Calculated properties

fluorite-type CoSi2 (space group #225), (110) biaxial strain, ε = +3%
functional: DFT-LDA
volume: 12.7 Å^3/atom
lab value: unstrained CoSi2 (Fm-3m): volume 12.87 Å³/atom (diffraction)

Ga2AlP2Sb (space group #156), under an applied pressure of 6 GPa
functional: r2SCAN meta-GGA
volume: 21.4 Å^3/atom

Mg2CdZn2O5 (space group #160)
functional: PBEsol0
volume: 12.3 Å^3/atom

Au3Cu5 (space group #65), under an applied pressure of 3 GPa
functional: r2SCAN+SOC
volume: 13.5 Å^3/atom